Computed values

crystal & space group & method & remark & average volume per atom [Å3/atom] & experiment \\
\hline
TaNi2Al3 & P4/mmm & HSE & - & 13.3 & - \\
BeZnTe$_{2}$ & Pmn2$_{1}$, no. 31 & MS0 & - & 25.2 & - \\
HfZr$_{2}$PbO$_{8}$ & I$\bar{4}$2m, no. 121 & SevenNet-l3i5 (machine-learned potential) & - & 12.0 & - \\
Zr$_{2}$PtSi$_{2}$ & Immm, no. 71 & LDA & - & 16.3 & - \\
LaAl$_{2}$GaN$_{4}$ & Pmm2, no. 25 & r²SCAN & - & 12.9 & - \\
Ta2P2TeSe & C2 & GGA-PBEsol & doubtful: it relaxed to a cell whose proportions differ from the given one's by over 8% & 18.1 & - \\
ordered Ba$_{0.5}$Sr$_{0.5}$Ni$_{2}$ & Immm, no. 71 & HSE12s & - & 20.6 & - \\
ZnSiO$_{3}$ & R3c, no. 161 & r²SCAN & - & 8.4 & ZnSiO3 (C2/c): volume 11.05 Å³/atom (diffraction) \\